## AlNbO<sub>4</sub> (aluminium niobate) [P-4m2]
GGA-PBEsol results
volume per atom: 10 Å^3/atom

## CoPt [Pmma]
GGA-PBEsol results
volume per atom: 13 Å^3/atom
experimental value: CoPt (P4/mmm): volume 13.34 Å³/atom (diffraction)

## MgGeSb<sub>2</sub> [R3m]
DFT-LDA results
volume per atom: 31 Å^3/atom

## Li2TaNbO6 [R-3], +2.4% uniaxial strain along [1-100]
GGA-PBE results
volume per atom: 11 Å^3/atom

## Ti2N2Se [Cmc21]
SevenNet-l3i5+D3(BJ) (machine-learned potential) results
volume per atom: 17 Å^3/atom

## rock-salt zirconium mononitride
GGA-PBEsol results
volume per atom: 12 Å^3/atom
experimental value: volume 11.99 Å³/atom (diffraction)

## TiNbBr<sub>6</sub> [Fm-3m], 1 GPa
MACE-MPA-0 (machine-learned potential) results
volume per atom: 35 Å^3/atom

## SnBrI [P3m1]
DFT-LDA results
volume per atom: 34 Å^3/atom

## InBN2 [P-62m]
DFT-LDA results
volume per atom: 12 Å^3/atom

## PdCoB<sub>2</sub> [Pmn2<sub>1</sub>]
GGA-PBEsol results
volume per atom: 9 Å^3/atom

## γ-cuprous bromide
r²SCAN results
volume per atom: 23 Å^3/atom
experimental value: volume 23.09 Å³/atom (diffraction)

## SiO<sub>2</sub> (silicon dioxide) [C2/c]
PET-MAD-S 1.6+D3(BJ) (machine-learned potential) results
volume per atom: 14 Å^3/atom
experimental value: volume 17.22 Å³/atom (diffraction)

## HfZr<sub>4</sub>O<sub>10</sub> [I4/m]
SevenNet-0 (machine-learned potential) results
volume per atom: 11 Å^3/atom

## Rb2PtI6 [Fm-3m], -1.5% biaxial strain in the (001) plane
GGA-PBEsol results
volume per atom: 38 Å^3/atom
experimental value: unstrained Rb2PtI6 (Fm-3m): volume 39.20 Å³/atom (diffraction)

## MgCdCo4O8 [F-43m], +1.5% biaxial strain in the (110) plane
GGA-PBE results
volume per atom: 10 Å^3/atom

## In<sub>2</sub>NAs [R3m]
PET-OMAD-S (machine-learned potential) results
volume per atom: 21 Å^3/atom

## Sc<sub>3</sub>GaAs<sub>4</sub> [P3m1]
GGA-PBEsol results
volume per atom: 24 Å^3/atom

## LaAlO<sub>3</sub> (lanthanum aluminum oxide) [Imma]
r²SCAN results
volume per atom: 11 Å^3/atom
experimental value: LaAlO3 (Pm-3m): volume 11.08 Å³/atom (diffraction)

## TlInN2 [P3m1], +1% biaxial strain in the (10-10) plane
PET-MAD-S 1.6 (machine-learned potential) results
volume per atom: 17 Å^3/atom

## Mg<sub>3</sub>ZnO<sub>4</sub> [Cmmm], -3% (001) biaxial strain
MACE-MPA-0 (machine-learned potential) results
volume per atom: 9 Å^3/atom

## Mn5Co3 [Im-3m]
GGA-PBEsol results
remark: doubtful
volume per atom: 11 Å^3/atom

## AuZn [Fd-3m]
GGA-PBE results
volume per atom: 17 Å^3/atom
experimental value: AuZn (Pm-3m): volume 16.23 Å³/atom (diffraction)

## Hf3TiC4 [Pmmm], -2% biaxial strain in the (001) plane
PET-OMAD-S (machine-learned potential) results
volume per atom: 11 Å^3/atom

## ZrTiSe4 [P-4m2]
MACE-MPA-0 (machine-learned potential) results
volume per atom: 23 Å^3/atom
experimental value: ZrTiSe4 (P2/m): volume 23.13 Å³/atom (diffraction)